First-principles data

Compound  Symmetry  Case  Functional  V/N [Å3/atom]  experiment
CrBaF6  R-3m  -1% biaxial strain parallel to (0001)  MACE-MPA-0 (machine-learned potential)  15.0  unstrained CrBaF6 (R-3m): volume = 13.83 Å³/atom (diffraction)